Co₂O₂(SO₄)·3H₂O (Cc, No. 9), pH: 0 by a Pourbaix diagram (r2SCAN+rVV10, with tabulated energies of ions and oxides) → Pourbaix decomposition energy at pH 0 and 1.23 V 0.13 eV per atom, proportion of atoms other than O and H forming aqueous or gaseous species at 1.23 V and pH 0 100 %, Pilling–Bedworth ratio for the O-containing solids formed at pH 0 and 1.23 V 0.0